{"compound": "La2ZnO4", "space_group": "#139", "system": "[110], [001] shear strain component = +3.38%", "method": "DFT-PBE", "hole mass (harmonic mean over directions) [m_e]": 0.678}
{"compound": "IrNb3Si4", "space_group": "#6", "method": "PET-OMat-S (machine-learned potential)", "lowest optical phonon at the zone centre (negative if imaginary) [cm⁻¹]": 64.57}
{"compound": "Eu2CdZn", "space_group": "P4/mmm", "system": "at 1 GPa", "method": "DFT-PBEsol", "change in volume [%]": -2.292}
{"compound": "ZrSi4GeN8", "space_group": "#82", "system": "-0.8% (001) biaxial strain", "method": "mBJ", "calculated band gap [eV]": 3.65}
{"compound": "AlGa4PAs4", "space_group": "#160", "method": "GFN1-xTB (tight binding)", "shear modulus (Hill average) [GPa]": 30.96, "Young's modulus (Hill average) [GPa]": 79.07, "elastic constant C11 [GPa]": 106.5, "elastic constant C12 [GPa]": 39.07, "elastic constant C13 [GPa]": 32.41, "elastic constant C33 [GPa]": 111.5}
{"compound": "MgSnP2", "space_group": "I-42d", "method": "RPBE", "hole mass (harmonic mean over directions) [m_e]": 0.272}
{"compound": "PZO", "space_group": "#38", "system": "+1% (010) biaxial strain", "method": "DFT (LDA)", "volume [Å³ per atom]": 14.2, "experiment": "unstrained PbZrO3 (Amm2): volume 14.36 Å³/atom (diffraction)"}
{"compound": "Al6Ti3Hf3C10", "space_group": "#164", "method": "DFT-PBEsol", "density of states within about 0.4 eV of the Fermi level [states/eV per atom]": 0.119}